Calculated properties

HSE06 hybrid DFT gives Be4ZrTi (space group Immm) (-1% biaxial strain in the (001) plane) a volume of 12 Å³ per atom. HSE06+D3(BJ) gives Bi₂In₂Te₅ (space group P-3m1) a heat of formation of -0.3 eV atom⁻¹. MS0 predicts that Cu3Au-type SnPt₃ has a volume of 16 Å³ per atom. In experiments on it, the volume is 16.00 Å³/atom (diffraction). DFT (PBEsol) predicts that Ni₂ScCaAs₂ (space group P-3m1) has a ρλ perpendicular to the c-axis of 13.33 10⁻¹⁶ Ω m², a ρ × λ parallel to the c axis of 33.83 10⁻¹⁶ Ω m², a ν (Hill average) of 0.307, a longitudinal sound speed in the polycrystalline material of 5.185 km s⁻¹, a transverse acoustic velocity v_T in polycrystalline form of 2.737 km s⁻¹ and a θ_D from the mean sound velocity of 353.7 K.